At the SCAN0 level, CdTiO3 [R3c] shows a calculated band gap of 5.17 eV. In experiments on CdTiO3 (Pnma), the band gap is 2.8 eV (powder, diffuse reflectance). According to evGW0@r²SCAN, BeHg3S4 [I-42m] (+1% biaxial strain in the (001) plane, other dimensions held) has a calculated band gap of 1.32 eV. According to GW (G0W0 from r²SCAN), rhombohedral ZnHOF [R3m] (initial space group Cm) has a calculated band gap of 6.19 eV. In the lab, ZnHOF (Pna21) shows an optical gap of 3.25 eV (298 K, indirect transition assumed, UV-Vis Tauc plot). At the PBE0-1/3 level, Sr2AlVO6 [Fm-3m] shows a calculated band gap of 4.05 eV. According to WC, MgB2C2 [Pnnm] (at 15 GPa) has a calculated band gap of 0.71 eV. At the r²SCAN+rVV10 level, ScSe [P63/mmc] shows a calculated band gap of 0.00 eV. At the HSE06 level, elpasolite Cs$_2$LiLaCl$_6$ [Fm$\bar{3}$m] shows a calculated band gap of 6.42 eV. At the DD-r²SCANH level, rhombohedral Sc$_2$InAlN$_4$ [R$\bar{3}$m] (biaxially strained by +1.5% in the (0001) plane) shows a calculated band gap of 2.58 eV. According to OFR2, monoclinic Sn$_7$C [Pm] (shear strain of +3.6% between the [001] and [010] directions) has a calculated band gap of 0.00 eV. According to DD-r²SCANH, monoclinic Sr$_5$MgS$_6$ [C2/m] (uniaxially strained by -1.2% along [010]) has a calculated band gap of 4.28 eV. At the HSE06 level, monoclinic AlBN$_2$ [Pc] (+1.5% axial strain along [001] at fixed cross-section) shows a calculated band gap of 3.85 eV. According to EV93, Al2GeSe [I-42d] (+3% biaxial strain in the (001) plane, other dimensions held) has a calculated band gap of 1.52 eV. According to rVV10, trigonal WMo$_2$Se$_2$Te$_4$ [P3m1] (+2% biaxial strain parallel to (0001), zero out-of-plane strain) has a calculated band gap of 0.32 eV. According to HSE06, rhombohedral SrGa$_2$P$_2$ [R$\bar{3}$m] has a calculated band gap of 0.61 eV. According to r²SCAN+rVV10, tetragonal V$_3$Mo$_5$ [P4/mmm] (under 16 GPa pressure) has a calculated band gap of 0.00 eV. According to DD-RSH-CAM, triclinic CsMgBeI$_5$ [P1] has a calculated band gap of 6.21 eV. At the HSEsol level, Sr3Al2As4 [C2/c] (at 1.5 GPa) shows a calculated band gap of 1.70 eV. According to SCAN, NiAs-type AlAs [P6$_3$/mmc] (biaxially strained by -1.2% in the (0001) plane) has a calculated band gap of 0.00 eV. Experimentally, unstrained AlAs (cubic, F-43m) has a band gap of 2.16 eV (indirect). According to PBEsol+DMFT, HfTiSi2O8 [I-4m2] has a calculated band gap of 4.13 eV. According to sX-LDA, rhombohedral MgZrN$_2$ [R$\bar{3}$m] (under 10 GPa pressure) has a calculated band gap of 1.65 eV. According to HSE06, cubic Cu$_6$MgAl [Fm$\bar{3}$m] (cell parameters taken from Pt$_6$MgAl) has a calculated band gap of 0.00 eV. According to TPSS, orthorhombic Nb$_2$Mo$_3$Si [Cmmm] has a calculated band gap of 0.00 eV. According to optB88-vdW, ZnCdSe2 [P3m1] (2 + 2 superlattice) has a calculated band gap of 0.65 eV. When ZnCdSe2 (alloy, F-43m) is measured, the band gap is 2.1 eV (experimental value quoted from Adachi's 2009 compilation). At the HISS level, Ir2Hg5 [C2/m] shows a calculated band gap of 0.00 eV.